DFT results

AM05 predicts that trigonal SnHg4Ge3S4 (P3m1, No. 156) has a DOS within ~0.4 eV of E_F of 0.152 states/eV per atom. DFT-LDA gives Zn2STe (P-4m2) (+1.6% uniaxial strain along [001], other dimensions held) a calculated electronic band gap of 0.83 eV. Measurements on unstrained ZnS0.5Te0.5 (alloy) find a band gap of 2.36 eV. hybrid DFT (HSE06) predicts that monoclinic TlKS5 (Cm, No. 8) (in the RbTlS5 lattice) has a calculated smallest valence-to-conduction band gap at the same k-point of 2.709 eV. vdW-DF2 predicts that monoclinic VF4 (P21/c, No. 14) has a net magnetization of 0.20 μB/atom. PET-MAD-S 1.6 (machine-learned potential) gives monoclinic V2W2CN3 (Pm, No. 6) a minimum optical phonon frequency ω_min at the Γ point (imaginary modes negative) of 88.02 cm^-1. BLYP predicts that NaAgCd4Ga2Se8 (Pm) (remark: doubtful: it includes the strain energy of another functional's geometry) has a formation enthalpy of -0.66 eV atom⁻¹. optB86b-vdW gives VWSe2Te2 (P3m1) a calculated electronic band gap of 0.00 eV. DFT (PBEsol) gives tetragonal AgIr2Mg3 (P4/mmm, No. 123) (remark: without LO-TO splitting) a highest Γ-point phonon frequency of 362 cm^-1. DFT (r2SCAN) predicts that rhombohedral CuLiBaSi (R3m, No. 160) has a volume of 22.2 Å^3/atom. hybrid DFT (HSE06) gives Na4PdPtH4 (Cmmm) a calculated electronic band gap of 0.00 eV. DD-RSH-CAM+SOC predicts that delafossite CuYO2 (R-3m, No. 166) ((11-20) plane strained biaxially by +2%, remaining dimensions unchanged) has a calculated electronic band gap of 4.94 eV. As measured, unstrained CuYO2 (phase not stated) has an optical gap of 3.5 eV. hybrid DFT (HSE06) gives kesterite SnZnAg2Te4 (under biaxial strain of +2.25% in the (001) plane) a calculated smallest valence-to-conduction band gap at the same k-point of 0.846 eV, a total energy per atom referenced to zero strain of 3.730 meV atom⁻¹ and a mean biaxial stress (tension positive) of 0.931 GPa. RS-DDH gives hexagonal BN (+1.5% axial strain along [1-100] at fixed cross-section) a calculated smallest valence-to-conduction band gap at the same k-point of 6.732 eV. In the lab, BN (hexagonal (layered), P63/mmc) shows a smallest direct gap of 6.42 eV (film, 300 K, photocurrent excitation spectroscopy). PET-OMat-S (machine-learned potential) predicts that monoclinic Cd6S5Te (Cm, No. 8) (remark: without LO-TO splitting) has a highest Γ-point phonon frequency of 278 cm^-1. DFT (PBEsol) gives monoclinic Pb5GeTe6 (C2/m, No. 12) a volume of 32.1 Å^3/atom. DFT (PBEsol) predicts that trigonal SnAgRbCl6 (P312, No. 149) has a formation enthalpy of -1.14 eV atom⁻¹. SevenNet-0 (machine-learned potential) gives Ta3VGa4 (Cm) a formation enthalpy of -0.22 eV atom⁻¹. r²SCAN+rVV10 predicts that hexagonal InAu3Sb (P-6m2, No. 187) has a formation enthalpy of 0.07 eV atom⁻¹. MACE-MPA-0+D3(BJ) (machine-learned potential) gives orthorhombic ZrTiO4 (Pmc21, No. 26) a volume of 18.4 Å^3/atom. hybrid DFT (HSE06) gives CuGa3As2Se2 (P-4m2) a calculated smallest valence-to-conduction band gap at the same k-point of 0.940 eV. DFT (PBEsol) gives triclinic TlHHfF6 (P1, No. 1) (remark: doubtful) a volume of 18.2 Å^3/atom. HSE12s predicts that hexagonal MoTe2 (+2.25% uniaxial deformation along [1-100]) has a calculated smallest valence-to-conduction band gap at the same k-point of 1.203 eV. Measurements on unstrained MoTe2 (P63/mmc) find a smallest direct gap of 1.06 eV (spectroscopic ellipsometry). r²SCAN+D3(BJ) predicts that MgLu2SnO6 (R-3) (on the lattice of MgLa2SnO6) (remark: without LO-TO splitting) has a highest Γ-point phonon frequency of 638 cm^-1. DFT (PBEsol) gives cubic Ga4SbAs3 (P-43m, No. 215) a volume of 24.1 Å^3/atom. hybrid DFT (HSE06) predicts that tetragonal ScBaGeF (P4/nmm, No. 129) (in the BaAlGeF lattice) (remark: without LO-TO splitting) has a highest Γ-point phonon frequency of 311 cm^-1. PET-OMat-S (machine-learned potential) gives trigonal AlNb2MoC2 (P3m1, No. 156) (remark: without LO-TO splitting) a highest Γ-point phonon frequency of 602 cm^-1. DFT (PBEsol) predicts that orthorhombic Pd5PtGeSi2 (Amm2, No. 38) has an intrinsic resistivity at 300 K of 21.2 micro-ohm cm. DFT (r2SCAN) gives Ga3AlAs2P2 (Cmm2) a calculated smallest valence-to-conduction band gap at the same k-point of 1.589 eV. DFT (PBEsol) predicts that triclinic InB4PSb2As2 (P1, No. 1) has a volume of 16.9 Å^3/atom. DD-RSH-CAM predicts that trigonal TiBaP2S8 (P-3, No. 147) ((0001) plane strained biaxially by +4.5%, remaining dimensions unchanged) has a calculated electronic band gap of 1.81 eV. DFT (PBEsol) gives monoclinic ZnAu2SiS2Se2 (C2, No. 5) (remark: doubtful) a mean electronic dielectric constant ε_∞ of 9.689 and a n_∞ (orientational average) of 3.113. DFT (PBEsol) gives cubic GaPtNb (F-43m, No. 216) (remark: without LO-TO splitting) a highest Γ-point phonon frequency of 215 cm^-1.